Zr6FeTe2 (P-62m): calculated and measured properties

Lattice constant c
- calculated, DFT (PBEsol): 3.552 Å
- calculated, r2SCAN meta-GGA: 3.605 Å
- calculated, DFT-LDA: 3.531 Å
- calculated, DFT (PBE): 3.599 Å
- measured: 3.626 Å (single crystal, single-crystal diffraction)

Lattice constant a
- calculated, r2SCAN meta-GGA: 7.81 Å
- calculated, DFT (PBEsol): 7.726 Å
- calculated, DFT (PBE): 7.834 Å
- calculated, DFT-LDA: 7.68 Å
- measured: 7.752 Å (single crystal, single-crystal diffraction)
- measured: 7.757 Å (powder XRD)